Simulation summary

Sr2CrO3Br (P4/nmm), at 300 K
functional: r²SCAN+U+rVV10
frequency below which phonons contribute 50% of κL: 60 cm^-1
frequency below which phonons contribute 90% of κL: 268 cm^-1

Ba3SrSi8O8N8 (P1, #1)
functional: DFT-r2SCAN
remark: signs depend on the cell's orientation
piezoelectric tensor component e21: 0.02 C/m²
piezoelectric tensor component e22: 0.12 C/m²
piezoelectric tensor component e23: 0.01 C/m²
piezoelectric tensor component e24: 0.08 C/m²
piezoelectric tensor component e25: -0.06 C/m²
piezoelectric tensor component e26: -0.03 C/m²

double perovskite Sr2DyNbO6
functional: DFT-r2SCAN
Sr-projected ⟨ωph⟩: 129 cm^-1
Dy-projected ⟨ωph⟩: 147 cm^-1
Nb-projected ⟨ωph⟩: 251 cm^-1
O-projected ⟨ωph⟩: 383 cm^-1

VN (I41md)
functional: DFT-r2SCAN
1D u_rms(V) at 0 K: 0.031 angstrom
1D u_rms(N) at 0 K: 0.047 angstrom

elpasolite Cs2NaBiF6 (Fm-3m)
functional: DFT-r2SCAN
dimensionless Fröhlich coupling strength for electrons: 9.87
hole Fröhlich coupling constant: 16.1
average ħω_LO: 34 meV

TiOF2 (C222_1, #20), at 300 K
functional: r²SCAN+rVV10
a-axis lattice thermal conductivity: 4.6 W m-1 K-1
lattice thermal conductivity along the b axis: 2.8 W m-1 K-1
phonon thermal conductivity parallel to c: 6.7 W m-1 K-1

PbFe2(AsO4)2(OH)2 (C2/m, #12)
functional: r²SCAN+U
phonon contribution to the Helmholtz free energy (T = 50 K): 97 meV/atom
phonon contribution to the Helmholtz free energy (T = 100 K): 95 meV/atom
phonon contribution to the Helmholtz free energy (T = 200 K): 86 meV/atom
phonon contribution to the Helmholtz free energy (T = 298 K): 70 meV/atom
phonon contribution to the Helmholtz free energy (T = 600 K): -13 meV/atom
phonon contribution to the Helmholtz free energy (T = 1000 K): -174 meV/atom

wurtzite AlAs (P63mc), at 600 K
functional: DFT-r2SCAN
a-axis lattice thermal conductivity: 34 W m-1 K-1
lattice thermal conductivity along the b axis: 34 W m-1 K-1
phonon thermal conductivity parallel to c: 34 W m-1 K-1

Lu5Y3O12 (I2_12_12_1, #24)
functional: DFT-r2SCAN
frequency of the strongest IR mode: 280 cm^-1
intensity of the strongest IR band: 2230 km/mol
total infrared intensity: 15496 km/mol
max. polar LO freq.: 621 cm^-1

CaLa2ZrO6 (R3)
functional: DFT-r2SCAN
1D u_rms(Ca) at 0 K: 0.044 angstrom
1D u_rms(La) at 0 K: 0.035 angstrom
1D u_rms(Zr) at 0 K: 0.033 angstrom
1D u_rms(O) at 0 K: 0.060 angstrom

farringtonite-type Co3(PO4)2
functional: r²SCAN+U
pressure shift rate of the highest-frequency vibrational mode: 5.2 cm-1/GPa
γi of the highest-frequency mode: 0.37
lowest Grüneisen parameter among modes from 50 cm-1 upward: -2.4
bulk modulus (K): 81 GPa
lab value: bulk modulus 75 GPa (farringtonite-type monoclinic, 300 K, high-pressure powder XRD)

BaZnTe2O7 (Ama2, #40), at 300 K
functional: DFT-r2SCAN
third- to second-order force ratio F3/F2 in percent at classical thermal displacements: 14
percent 4-phonon contribution to τ⁻¹ of heat-carrying phonons: 9
percentage of lattice thermal conductivity from wave-like tunnelling: 11